DFT results

1. BaPdRuO₆ (#149): HSE06 hybrid DFT calculated electronic band gap 0.8 eV
2. Na6PbO5 (I4mm): HSE06 hybrid DFT calculated electronic band gap 2.6 eV
3. Cs₂P₃ (#69): HSE06 hybrid DFT calculated electronic band gap 1.4 eV
4. C₂₄H₂₄MnN₂O₈ (#2): HSE06 hybrid DFT calculated electronic band gap 2.6 eV
5. AgMnSnTe₃ (#11): HSE06 hybrid DFT calculated electronic band gap 0.0 eV
6. CeB4 (P4/mbm): r2SCAN meta-GGA calculated electronic band gap 0.0 eV
7. 1T-titanium(IV) selenide: HSE06 hybrid DFT calculated electronic band gap 0.0 eV; vs expt.: band gap 0.08 eV (1T, normal state (1x1x1), 300 K, ARPES)
8. Sc₅NS₄ (#87): HSE06 hybrid DFT calculated electronic band gap 0.0 eV
9. Na₃BaAs₂ (#71): HSE06 hybrid DFT calculated electronic band gap 1.5 eV
10. Ba₂ZnAlF₉ (#62): r2SCAN meta-GGA calculated electronic band gap 6.7 eV
11. FeC₆O₂N₆H₈ (#12): HSE06 hybrid DFT calculated electronic band gap 3.6 eV
12. C₉H₉ClN₄O (#2): HSE06 hybrid DFT calculated electronic band gap 4.5 eV